Computed values

We ran DFT (r2SCAN) on orthorhombic Cs4Cu4Fe3S8 [I222] and found that its computed direct gap E_g^dir is 0.95 eV.
When monoclinic sodium antimony disulfide [C2/c] is calculated with HSEsol, the computed direct gap E_g^dir is 1.44 eV, the computed electronic band gap E_g with SOC included is 1.37 eV, the density is 3.68 g cm⁻³ and the energy relative to the most stable decomposition products is -55 meV per atom. In experiments on it, the optical gap is 1.73 eV (at room temperature, by diffuse reflectance, on a powder). In experiments on NaSbS2 (alloy, Fm-3m), the smallest direct gap is 2.0 eV (film, optical absorption). In experiments on NaSbS2 (β, NaCl type, high-temperature modification, Fm-3m), the density is 3.54 g/cm³ (directly measured, not X-ray density).
We ran hybrid DFT (HSE06) on NaTl2GaF6 [Fm-3m] and found that its computed direct gap E_g^dir is 5.69 eV, its density is 6.61 g cm⁻³ and its energy relative to the most stable decomposition products is -20 meV per atom.
When Rb2AuP [Cmcm] is calculated with hybrid DFT (HSE06), the computed direct gap E_g^dir is 1.45 eV.
When cubic KVCl6 [F-43m] is calculated with hybrid DFT (HSE06), the computed direct gap E_g^dir is 1.78 eV.
When monoclinic Cs2MgBr4 [P21/m] is calculated with hybrid DFT (HSE06), the computed direct gap E_g^dir is 5.41 eV.
We ran hybrid DFT (HSE06) on triclinic Al3BO6 [P-1] and found that its computed direct gap E_g^dir is 7.77 eV.
We ran hybrid DFT (HSE06) on rhombohedral Cs3LaF6 [R-3] and found that its computed direct gap E_g^dir is 7.74 eV.
We ran HSEsol on tetragonal BaMg5As4 [I-4m2] and found that its computed direct gap E_g^dir is 1.69 eV, its density is 3.80 g cm⁻³ and its energy relative to the most stable decomposition products is 52 meV per atom.
When monoclinic Cs2Cr3S4 [Cm] is calculated with r2SCAN+rVV10, the computed direct gap E_g^dir is 0.86 eV.
We ran hybrid DFT (HSE06) on RbCl [Pm-3m] and found that its computed direct gap E_g^dir is 6.29 eV, its density is 3.21 g cm⁻³ and its energy relative to the most stable decomposition products is 56 meV per atom. Measurements on RbCl (Fm-3m) find a band gap of 8.5 eV and a density of 2.82 g/cm³ (298 K).
When tetragonal NaTlSe2 [I-42d] is calculated with hybrid DFT (HSE06), the computed direct gap E_g^dir is 1.49 eV.
We ran HSEsol on orthorhombic Al4TeS5 [Imm2] and found that its computed direct gap E_g^dir is 3.66 eV, its density is 2.72 g cm⁻³ and its energy relative to the most stable decomposition products is 35 meV per atom.
We ran hybrid DFT (HSE06) on tetragonal YBi2O4Cl [P4/mmm] and found that its computed direct gap E_g^dir is 2.74 eV.
When reidite (ZrSiO4) [I41/a] is calculated with PBE0, the computed direct gap E_g^dir is 6.92 eV, the density is 5.19 g cm⁻³ and the energy relative to the most stable decomposition products is 76 meV per atom. Measurements on ZrSiO4 (I41/a) find a density of 5.19 g/cm³ (scheelite type).
We ran hybrid DFT (HSE06) on orthorhombic Cs2Cd7Te8 [C222] and found that its computed direct gap E_g^dir is 1.34 eV.
We ran hybrid DFT (HSE06) on CsTe2O6 [R-3m] and found that its computed direct gap E_g^dir is 1.54 eV. Measurements on it find a band gap of 1.36 eV (powder, diffuse reflectance).
We ran hybrid DFT (HSE06) on tetragonal Na2CuPS4 [I-42m] and found that its computed direct gap E_g^dir is 2.44 eV.
When monoclinic CsBiO2 [C2/c] is calculated with hybrid DFT (HSE06), the computed direct gap E_g^dir is 3.35 eV.
When Cu2ZnSiS4 [Pmn21] is calculated with hybrid DFT (HSE06), the computed direct gap E_g^dir is 2.67 eV. Measurements on Cu2ZnSiS4 (Pmn21) find a smallest direct gap of 3.32 eV (wurtz-stannite, 300 K).
We ran DFT (r2SCAN) on NaSrSb [P-62m] and found that its computed direct gap E_g^dir is 1.44 eV.
We ran hybrid DFT (HSE06) on K3SeS2 [P31m] and found that its computed direct gap E_g^dir is 2.55 eV.
We ran hybrid DFT (HSE06) on orthorhombic Be11SiB2C4 [Pmmn] and found that its computed direct gap E_g^dir is 0.76 eV.
We ran hybrid DFT (HSE06) on monoclinic K2MgSiS4 [C2] and found that its computed direct gap E_g^dir is 4.30 eV.